Computed values

When Heusler ScPt2Sn is calculated with DFT (PBEsol), the min. optical phonon freq. at Γ (imag. as negative) is 39.53 cm⁻¹.
We ran DFT (PBEsol) on RbKH2 (space group P4/mmm) and found that its transverse sound velocity v_t of the polycrystalline aggregate is 2.141 km/s and its Debye temperature Θ_D from the average sound velocity is 243.6 K.
When K4CdAs2 (space group R-3m) is calculated with DFT (LDA) (remark: doubtful: it includes the strain energy of another functional's geometry), the formation energy is -0.41 eV atom⁻¹.
When osarsite (OsAsS) is calculated with DFT (PBEsol), the calculated electronic band gap is 1.20 eV. Experiment gives it a band gap of 1.3 eV (powder, 300 K, optical).
We ran DFT (PBEsol) on zinc germanium nitride (space group R-3m) and found that its min. optical phonon freq. at Γ (imag. as negative) is 92.23 cm⁻¹.
When TiInN2 (space group P4/mmm) (1 + 1 superlattice) is calculated with DFT (PBE), the formation energy is -0.42 eV atom⁻¹.
When TaC (space group P-62m) (on the lattice of TaN) is calculated with DFT (r2SCAN), the ⟨d_NN⟩ is 2.124 Å and the C-site bond length averaged over the 5 nearest neighbours is 2.140 Å.
We ran DFT (PBEsol) on Cd2STe (space group P-4m2) and found that its elastic modulus C33 is 60.21 GPa, its elastic modulus C44 is 19.44 GPa, its Voigt-Reuss-Hill Poisson ratio ν_VRH is 0.365, its polycrystalline P-wave velocity is 3.579 km/s, its transverse sound velocity v_t of the polycrystalline aggregate is 1.653 km/s and its Debye temperature Θ_D from the average sound velocity is 179.8 K.
When defect chalcopyrite cadmium thioaluminate is calculated with DFT (PBEsol), the min. optical phonon freq. at Γ (imag. as negative) is 86.79 cm⁻¹, the average lattice thermal conductivity at room temperature is 6.654 W/m-K, the κ_ph(300 K) perpendicular to the c axis is 6.709 W/m-K, the κ_L along the c axis at room temperature is 6.544 W/m-K and the average lattice thermal conductivity of the isotopically pure crystal at room temperature is 6.782 W/m-K.
When B1 zirconium monocarbide is calculated with DFT (r2SCAN), the density of states within about 0.4 eV of the Fermi energy is 0.142 states/eV per atom, the orientationally averaged unscreened plasma frequency is 3.220 eV and the ρ × λ (directional average) is 32.35 10⁻¹⁶ Ω m².
When AlBN2 (space group R3m) (-1% biaxial strain in the (11-20) plane) is calculated with DFT (PBEsol), the bulk modulus is 266 GPa.
When AsAlNSb (space group R3m) is calculated with vdW-DF2, the calculated electronic band gap is 0.27 eV.